{"compound": "orthorhombic copper zinc tin sulfide Cu2ZnSnS4", "space_group": "Fmm2", "method": "B3PW91", "calculated electronic band gap [eV]": 1.48}
{"compound": "HgSnGePAs", "space_group": "Pm", "method": "SOGGA", "calculated electronic band gap [eV]": 0.00}
{"compound": "tetragonal CoPt3Ni12 intermetallic", "space_group": "P4/mmm", "method": "TM", "remark": "doubtful: it includes the strain energy of another functional's geometry", "ΔHf [eV per atom]": -0.05}
{"compound": "C6H6S6", "space_group": "P21/c", "method": "rVV10", "volume per atom [Å³ per atom]": 13.3, "measured": "volume = 14.51 Å³/atom (293 K, diffraction)"}
{"compound": "tetragonal CsBaTeF", "space_group": "P4/nmm", "method": "RS-DDH", "calculated minimum vertical band gap [eV]": 2.509}
{"compound": "AlSiO3", "space_group": "P-31m", "system": "+2% uniaxial strain along [1-100], other dimensions held", "method": "SCAN", "hole eff. mass (directional harmonic avg.) [m₀]": 0.840}
{"compound": "Ba2GaVO6", "space_group": "Fm-3m", "system": "on the lattice of Ba2GaNbO6", "method": "hybrid DFT (HSE06)", "calculated minimum vertical band gap [eV]": 2.848}
{"compound": "orthorhombic lead hafnium oxide PbHfO3", "space_group": "Ima2", "system": "under +3% shear between [001] and [010]", "method": "DFT (PBEsol)", "calculated minimum vertical band gap [eV]": 2.291, "measured": "unstrained PbHfO3 (perovskite, Pbam): band gap = 3.4 eV (optical measurement)"}
{"compound": "tetragonal titanium telluride TiTe3", "space_group": "P4/mmm", "system": "under biaxial strain of +2% in the (110) plane", "method": "vdW-DF2", "net magnetization [μB/atom]": 0.48}
{"compound": "Pb2YNbO6", "space_group": "C2/m", "method": "MACE-MPA-0 (machine-learned potential)", "shear modulus (VRH average) [GPa]": 52.35, "VRH Young's modulus [GPa]": 138.5, "polycrystalline Poisson's ratio ν (Hill average)": 0.323, "polycrystalline longitudinal sound velocity [km s⁻¹]": 5.090, "polycrystalline transverse sound velocity [km s⁻¹]": 2.602, "θD from the mean sound velocity [K]": 352.9}
{"compound": "H3PS4", "space_group": "Cm", "method": "r2SCANh", "calculated electronic band gap [eV]": 3.74}
{"compound": "BaMg2As2O8", "space_group": "R-3", "method": "DFT (r2SCAN)", "calculated minimum vertical band gap [eV]": 4.449}
{"compound": "orthorhombic MnNiSeS", "space_group": "Pmm2", "system": "-1% axial strain in the [010] direction", "method": "r2SCAN+rVV10", "distance from nickel to the furthest atom in its first coordination sphere [Å]": 2.544, "average lateral strain [%]": 0.298}
{"compound": "CaMnAl6", "space_group": "P4/mmm", "method": "DFT (r2SCAN)", "remark": "doubtful", "DOS spin polarization near EF [%]": -15.30, "orbital moment of the most magnetic element [μB]": 0.007}
{"compound": "orthorhombic TaCr2Co5 intermetallic", "space_group": "Cmmm", "method": "SevenNet-0 (machine-learned potential)", "ΔHf [eV per atom]": -0.02}
{"compound": "BaBi2", "space_group": "P21/m", "method": "DFT (PBEsol)", "bulk modulus B0 [GPa]": 31}